First-principles data

Calculations on HfW2CN2 (space group P3m1, no. 156) with DFT (PBEsol) yield a mean atomic volume of 11 Å³/atom.

Calculations on Mo2VReS8 (space group P-6m2) (+2% biaxial strain in the (0001) plane) with r²SCAN+rVV10 yield an electronic DOS in a window of about ±0.4 eV centered on the Fermi energy of 0.242 states/eV per atom, a spin polarization near EF of 14.52 % and a maximum site-projected spin moment of 0.832 μB.

Calculations on ilmenite-type NiTiO3 (uniaxial strain ε = +2.4% along [1-100]) with DFT (PBE) yield a mean lateral strain ε_lat of -0.802 %.

Calculations on h-BN (space group P63/mmc, no. 194) with rVV10 yield a mean atomic volume of 9 Å³/atom. As measured, it has a volume of 9.04 Å³/atom (diffraction).

Calculations on Fe6PtNi5 (space group P4/mmm, no. 123) (uniaxial strain ε = -0.8% along [110]) with PET-OMat-S (machine-learned potential) yield an E_strained − E_unstrained of 0.279 meV per atom and an axial stress under uniaxial loading (tensile positive) of -0.904 GPa.

With DFT (PBEsol), we obtain for GaP (space group R-3m, no. 166) (at 12 gigapascals) a theoretical Eg^dir of 1.273 eV. As measured, GaP (F-43m) at ambient pressure has a smallest direct gap of 2.77 eV (298 K, spectroscopic ellipsometry).

With DFT-LDA, we obtain for BaSnN3 (space group Pm-3m) an electronic DOS in a window of about ±0.2 eV centered on the Fermi energy of 1.059 states/eV per atom.

Calculations on cubic InN with HSE03 yield a theoretical Eg^dir of 0.222 eV. As measured, InN (F-43m) has a band gap of 0.61 eV (zincblende, direct).

Calculations on LaRu3Si2 (space group P6/mmm, no. 191) with DFT (r2SCAN) (remark: doubtful: it includes the strain energy of another functional's geometry) yield a formation energy of -0.7 eV atom⁻¹.

With DFT (r2SCAN), we obtain for YSb (space group F-43m, no. 216) a density of 4.186 g/cm³, an average nearest-neighbor distance of 3.005 Å, a lattice parameter a of 6.940 Å and a shortest interatomic distance involving Y of 3.005 Å. In experiments on YSb (cubic, Fm-3m), the density is 5.97 g/cm³.

Calculations on LaIr3Ge2 (space group P6/mmm, no. 191) (uniaxial strain ε = +1.5% along [1-100]) with DFT (r2SCAN) yield a mean atomic volume of 18 Å³/atom.

Calculations on Co2Pd (space group P-3m1) with DFT-LDA yield an electronic DOS in a window of about ±0.2 eV centered on the Fermi energy of 0.888 states/eV per atom, a mean Fermi speed of 3.693 10⁵ m/s, a spin polarization near EF of -55.18 % and a maximum site-projected spin moment of 1.677 μB.